{"compound": "Cs24Cr7NbO28", "space_group": "P1", "method": "DFT-HSE06", "E_form [eV/atom]": -1.74}
{"compound": "Sc6SbSe5", "space_group": "C2/m", "method": "DFT-r2SCAN", "G-modulus [GPa]": 44, "modulus of elasticity [GPa]": 112}
{"compound": "ordered Sb2Se2.625S0.375", "space_group": "P-1", "system": "substitutional Cd on the Sb site (CdSb)", "method": "the study of a defect (r²SCAN+rVV10, against HSE06's band edges)", "mid-gap defect formation energy in the most favourable chemical-potential limit [eV]": 0.39}
{"compound": "In2GaP3", "space_group": "I-4m2", "method": "DFT-r2SCAN", "density [g/cm^3]": 4.56, "energy relative to the most stable decomposition products [meV per atom]": 26, "energy of cohesion [eV/atom]": 3.37}
{"compound": "Cd2OTe", "space_group": "I-42d", "method": "DFT-r2SCAN", "volume per atom [Å3/atom]": 23.8}
{"compound": "ZnCo3Fe8O16", "space_group": "P-4m2", "method": "r²SCAN+U", "density [g/cm^3]": 5.20, "energy relative to the most stable decomposition products [meV per atom]": 8}
{"compound": "PaNi3", "space_group": "R-3m", "method": "DFT-r2SCAN", "net spin moment [μ_B/atom]": 0.00}
{"compound": "tetragonal YC2", "space_group": "I4/mmm", "method": "DFT-r2SCAN", "surface energy γ of the lowest-energy face in its most stable termination [J m⁻²]": 0.75, "WF of the most easily formed facet in its most stable termination [eV]": 2.43}
{"compound": "CdZn3Se4", "space_group": "P-43m", "method": "an optimally tuned hybrid with spin-orbit coupling", "calculated band-gap energy [eV]": 2.53, "experimental value": "CdZn3Se4 (alloy, F-43m): band gap = 2.46 eV (film, 15 K, photoluminescence)"}
{"compound": "NiPdAl2(001) slab", "space_group": "P4/mmm", "system": "spin polarisation off", "method": "DFT-r2SCAN", "work function Φ [eV]": 4.46}
{"compound": "Fe2Ga3(11-20) slab", "space_group": "P-3m1", "method": "RPBE", "energy of nitrogen adsorption with the revised Perdew–Burke–Ernzerhof (RPBE) functional [eV]": 0.18}
{"compound": "KPN2", "space_group": "I-42d", "method": "r²SCAN+rVV10", "E_form [eV/atom]": -0.78}